Crystal  Symmetry  Method  Remark  Result  observed
NiN2H6Br2  #12  r2SCAN+rVV10  -  magnetization M 0.00 μ_B/atom  -
copper nickel oxide (Cu5Ni3O8)  #166  DFT-r2SCAN  -  magnetization M 0.06 μ_B/atom  -
cesium yttrium iodide (CsYI3)  #194  DFT-HSE06  -  calculated smallest direct gap 0.39 eV  -
clinopyroxene-type VLiO3  -  DFT-r2SCAN  -  electronic contribution to the dielectric constant from r2SCAN 3.66  -
titanium ruthenium arsenide (Ti3Ru4As)  #123  DFT-r2SCAN  -  bulk modulus 231 GPa  -
barium cerium tungsten oxide (Ba2CeWO6)  #225  DFT-r2SCAN  -  calculated energy gap 0.00 eV  -
CoMoO5P  #15  DFT-r2SCAN  -  enthalpy of formation -1.91 eV per atom  -
titanium arsenide (TiAs2)  #129  DFT-r2SCAN  -  shear elastic modulus 39 GPa; Young's modulus 106 GPa  -
samarium vanadium rhodium silicide (Sm2VRh3Si4)  #21  DFT-r2SCAN  -  enthalpy of formation -1.02 eV per atom  -
iron vanadium fluoride (FeVF6)  #148  DFT-r2SCAN  -  calculated density 3.65 g/cm³; energy of cohesion 4.78 eV per atom  -
D019 Ir3W  #194  DFT-r2SCAN  -  V/N 14.4 Å3/atom  volume = 14.35 Å³/atom (diffraction)
AgSO4  #72  DFT-HSE06  -  enthalpy of formation -0.91 eV per atom  -
barium yttrium selenide (BaY2Se4)  #6  HSEsol  -  V/N 32.0 Å3/atom  -
NaCuHfSe3  Cmcm  DFT-HSE06  -  calculated smallest direct gap 1.09 eV; calculated Eg^SOC 0.97 eV  NaCuHfSe3 (P21/m): band gap = 1.3 eV (powder, diffuse reflectance)
CrInTeO6  #102  DFT-r2SCAN  the magnetic order is undecided  highest magnetic moment on any atom 2.43 Bohr magnetons; magnetisation μ0M 0.34 T; energy of the lowest non-ferromagnetic order relative to the ferromagnetic state 0.0 meV per magnetic atom  -
KHgBi  Pnma  r2SCAN+rVV10  -  V/N 31.9 Å3/atom  -
U-Ir-Be compound UIr2Be2  #139  the learned potential PET-OMATPES, at its own relaxed structure and not DFT's  -  volume from machine-learning force field relaxation without DFT refinement 14.76 Å3/atom; formation energy after relaxation with a machine-learned potential only -0.665 eV per atom; energy above hull after MLIP-only relaxation 5 meV per atom  -
sodium tungsten technetium oxide (Na2WTcO6)  #14  r2SCAN+rVV10  -  calculated density 6.30 g/cm³; decomposition energy (negative if stable) 26 meV per atom; energy of cohesion 5.58 eV per atom; DOS at the Fermi level 0.11 per eV per atom  -
rubidium yttrium oxide (Rb3YO3)  #12  r2SCAN+rVV10  -  magnetization M 0.00 μ_B/atom  -
rubidium indium sulfide (RbInS2)  #140  r2SCAN+rVV10  -  V/N 26.8 Å3/atom  RbInS2 (C2/c): volume = 29.33 Å³/atom (diffraction)
RbIO3  #160  DFT-r2SCAN  -  V/N 18.7 Å3/atom  RbIO3 (Pm-3m): volume = 18.47 Å³/atom (diffraction)
ZrGeTe  P-3m1  DFT-PBE  -  calculated density 6.12 g/cm³; energy of cohesion 4.64 eV per atom; DOS at the Fermi level 0.30 per eV per atom  ZrGeTe (tetragonal, P4/nmm): density = 7.51 g/cm³ (directly measured, not X-ray)
AgTeF6  #225  DFT-r2SCAN  -  calculated density 3.65 g/cm³; decomposition energy (negative if stable) 93 meV per atom; energy of cohesion 3.17 eV per atom; DOS at the Fermi level 0.18 per eV per atom  -
FeS2O6F2  #5  PBEsol+U+V (U and V by linear response)  -  maximum atomic moment m_max within PBEsol+U+V 3.50 Bohr magnetons  -
inverse Heusler GaCoFe2  -  DFT-PBE  -  highest magnetic moment on any atom 2.57 Bohr magnetons; magnetisation μ0M 1.32 T; magnitude of the spin polarization at the Fermi level 39 %; energy of the lowest non-ferromagnetic order relative to the ferromagnetic state 83 meV per magnetic atom  GaCoFe2 (L2_1, Fm-3m): saturation moment per atom = 1.27 μB
zinc iron selenide (Zn3FeSe4)  #115  DFT-r2SCAN  -  V/N 22.7 Å3/atom  -
sodium thallium indium fluoride (NaTl2InF6)  #225  DFT-HSE06  -  calculated smallest direct gap 5.60 eV; calculated density 6.51 g/cm³; decomposition energy (negative if stable) -19 meV per atom  -
manganese molybdenum oxide (Mn2MoO4)  #227  r2SCAN+U  -  highest magnetic moment on any atom 4.21 Bohr magnetons; magnetisation μ0M 1.10 T; energy of the lowest non-ferromagnetic order relative to the ferromagnetic state -69 meV per magnetic atom  -
cesium bismuth oxide (CsBiO2)  #15  DFT-r2SCAN  -  electronic contribution to the dielectric constant from r2SCAN 3.61  -
sodium bismuth sulfide (NaBiS2)  #43  HSE06+D3  -  magnetization M 0.00 μ_B/atom  -
silver manganese fluoride (Ag3MnF6)  #12  r2SCAN+U  the magnetic order is undecided  magnetization M 0.00 μ_B/atom  -
alpha-BaSnP2O8  -  DFT-PBE  -  magnetization M 0.00 μ_B/atom  -